First-principles data

| crystal | space group | case | method | calculated lowest direct bandgap [eV] | experiment |
|---|---|---|---|---|---|
| MoWSe₄ (molybdenum tungsten selenide) | P6̄m2, No. 187 | - | vdW-DF-cx | 1.339 | MoWSe4 (alloy, P63/mmc): smallest direct gap = 1.56 eV (optical absorption at room temperature) |
| TiO2 | P3221 | -1.6% uniaxial strain along [1-100] | HSE06 hybrid DFT | 5.144 | unstrained TiO2 (anatase, I41/amd): smallest direct gap = 3.98 eV (experiment quoted from earlier work) |
| ScInN2 | R-3m | +1.5% biaxial strain in the (0001) plane | PBE0 | 4.151 | - |
| CdZnS2 | P-4m2 | +1% uniaxial strain along [110] | HSE06 hybrid DFT | 2.346 | - |
| LiS | P-62m | - | SCAN | 1.808 | - |
| Ga2AlPSb2 | Imm2 | - | HSE06@PBE | 0.718 | - |
| GeC3O8 | C2 | +1.5% biaxial strain in the (001) plane | HSE06@PBE | 6.495 | - |
| HfPtS₄ (hafnium platinum sulfide) | P2/m, No. 10 | - | r²SCAN+D3(BJ) | 1.220 | - |
| SrCa₂F₆ (strontium calcium fluoride) | I4/mmm, No. 139 | (001) biaxial strain, ε = +1% | PBE0 | 9.764 | - |
| LiMg₆GaO₈ (lithium magnesium gallium oxide) | P4/mmm, No. 123 | +1% uniaxial strain parallel to [110] | MS2 | 3.080 | - |
| WTeO₆ | R3̄, No. 148 | (0001) biaxial strain, ε = +3% | DFT (PBE) | 1.799 | - |
| Sr2BiTaO6 | Pmm2 | at 4 GPa | HSE06 hybrid DFT | 3.209 | - |